Computed values

When LaRu2Si2N (space group No. 139) is calculated with PET-OMat-S (machine-learned potential), the E_form is -0.9 eV/atom.

We ran rVV10 on a free-standing 2D crystal of YPSe4 (space group No. 2) (2-layer-thick film) and found that its cleaving energy is 0.4 J/m².

We ran LDA on a neutral Al-on-Zn antisite (next to 3 Al and 9 Zn) in Zn4Al3 (space group P63/m) (28-atom cell) and found that its density of states within about 0.4 eV of the Fermi energy is 0.356 states/eV per atom.

We ran r2SCAN on Ni2B2ClF9 (space group No. 1) (two solute atoms near each other) (remark: not the ground state) and found that its computed widest DOS gap near the Fermi level E_F is 2.191 eV and its computed electronic gap between occupied and empty levels is 2.191 eV.

We ran PBEsol on a neutral Al vacancy (7-fold site) in SrCu2Al3 (space group Cmcm) (24-atom cell, from the pure elements) and found that its energy of formation is 1.8 eV.

We ran r2SCAN on the (100) surface of Ga5As3Sb2 (space group I-4m2) (6.2 Å film) and found that its conduction band minimum below the vacuum level is 4.7 eV.

We ran HSE12s on the (11-20) surface of CuIrS2 (space group R-3m) (7.1 Å film) and found that its computed direct gap E_g,dir is 1.293 eV.

When LaAu2Zn2 intermetallic (space group No. 139) is calculated with PET-MAD-S 1.6 (machine-learned potential), the elastic constant C44 is 27.14 GPa and the ν_VRH is 0.424.

We ran PET-OMat-S (machine-learned potential) on Rh on the Ta site (RhTa) in ferroelectric lithium metatantalate (site fraction 1/8) and found that its energy of substitution is 9.0 eV.

When a (010) film of TaW2Mo (about 11 Å thick (on the ordered crystal's own axes), with Nb for the outermost Mo) is calculated with HSE06, the density of states within about 0.2 eV of the Fermi energy is 0.492 states/eV per atom.

When the (110) surface of TiRuRhZn (space group P4mm) (6.5 Å film) is calculated with PBEsol, the density of states within about 0.2 eV of the Fermi energy is 0.766 states/eV per atom.

We ran r2SCAN on Al on the Zn site (AlZn) (site 1 of 2) in rhombohedral zinc orthogermanate (site fraction 1/12) (remark: doubtful) and found that its energy of substitution is -2.3 eV.

When Ba on the K site (BaK) in KHgC2N2I (space group No. 63) (site fraction 1/6) is calculated with N12 (remark: doubtful: it includes the strain energy of another functional's geometry), the energy of substitution is -0.5 eV.

We ran HSE06 on Sr2ScBiO6 (space group P21/c) and found that its a-axis length is 5.766 angstrom, its cell parameter along the b axis is 5.812 angstrom, its lattice parameter c is 10.00 angstrom, its crystal density is 6.369 g/cm³, its ⟨d_NN⟩ is 2.171 angstrom and its lattice angle β of the conventional cell is 125.2 deg. When it is measured, a = 5.785, b = 5.785 Å (powder X-ray and electron diffraction, on the paper's own axes).

We ran r2SCAN on a neutral Al-on-In antisite in Sc3In2AlN6 (space group P-3m1) (36-atom cell, from the pure elements) and found that its energy of formation is -2.5 eV.

We ran HSE06 on the (010) surface of Y3FeAg intermetallic (space group No. 11) (film 7.6 angstroms in thickness) (remark: doubtful: it includes the strain energy of another functional's geometry) and found that its surface energy γ is 0.9 J/m².

When InCuHfSeS2 (space group No. 11) is calculated with r2SCAN, the computed band gap is 0.8 eV.

We ran r2SCAN on a neutral Re vacancy defect (VRe) (site 3 of 4) in Sc3URe8 intermetallic (space group No. 156) (36-site supercell) and found that its density of states within about 0.4 eV of the Fermi energy is 0.847 states/eV per atom, its spin polarisation of the electronic states near the Fermi level is 7.91 %, its total spin magnetic moment of the cell is 6.139 μ_B and its highest spin magnetic moment among all atomic sites is 1.878 μ_B.

When Cu2HgSnS2Se2 (space group No. 1) is calculated with PBEsol, the E_form is -0.3 eV/atom.

When the (010) surface of InGaTe3 (indium gallium telluride) (space group No. 9) (film 12.8 angstroms in thickness) is calculated with PBEsol, the surface energy γ is 0.3 J/m².

We ran HSE06 on the (11-20) surface of YSc2N (space group R-3m) (9.7 Å film) (remark: doubtful: it includes the strain energy of another functional's geometry) and found that its surface energy γ is 1.2 J/m².

We ran BEEF-vdW on a neutral Rh vacancy (site 2 of 4) in Rh4Cu2B3 (space group Amm2) (36-atom cell, from the pure elements) (remark: doubtful: it includes the strain energy of another functional's geometry) and found that its energy of formation is 2.3 eV.

We ran r2SCAN on F on the O site (FO) (2-fold site) in CdPtRh2O6 (cadmium platinum rhodium oxide) (space group No. 65) (site fraction 1/24) and found that its energy of substitution is -1.5 eV.

We ran HSE06 on a neutral Hf vacancy defect (Va_Hf) in V2HfTa2C5 (vanadium hafnium tantalum carbide) (space group No. 160) (40-site supercell) and found that its density of states within about 0.4 eV of the Fermi energy is 0.232 states/eV per atom.

When Zn3GaO4 (zinc gallium oxide) (space group No. 121) is calculated with r2SCAN, the a-axis length is 4.598 angstrom and the lattice parameter c is 9.178 angstrom.

We ran HSE06 on Ca substituting for Zn in LiNbO3-type ZnTiO3 (space group R3c) (1 in 8) (remark: doubtful: it includes the strain energy of another functional's geometry) and found that its energy of substitution is -3.2 eV.

When Cd4SiGeSe8 (space group No. 38) is calculated with MACE-MPA-0+D3(BJ) (machine-learned potential), the Debye temperature from elastic wave velocities is 166.5 K.

When Pd4Pt5 intermetallic (space group No. 139) is calculated with PET-OMat-S (machine-learned potential), the volume per atom is 15 Å^3/atom.

We ran r2SCAN+rVV10 on a free-standing 2D crystal of thallium monofluoride (space group No. 57) (2-layer-thick film) and found that its computed direct gap E_g,dir is 3.645 eV.

When aluminium antimonide (space group No. 63) is calculated with PBEsol, the a-axis length is 5.664 angstrom, the cell parameter along the b axis is 5.838 angstrom, the lattice parameter c is 16.36 angstrom, the crystal density is 5.479 g/cm³, the ⟨d_NN⟩ is 2.833 angstrom and the mean Al–neighbor distance (8 nearest neighbors) is 2.993 angstrom. Experiment gives AlSb (F-43m) a density of 4.26 g/cm³ (300 K).

We ran vdW-DF2 on a neutral Sn vacancy defect (VSn) in Pd4NiCuSn2 intermetallic (space group No. 47) (supercell size: 32 atoms, reference: pure elements) (remark: doubtful: it includes the strain energy of another functional's geometry) and found that its energy of formation is -0.2 eV.

We ran HSE06 on the (110) surface of Pd3CuGa2 intermetallic (space group No. 123) (film 6.6 angstroms in thickness) and found that its vacuum work function is 4.8 eV.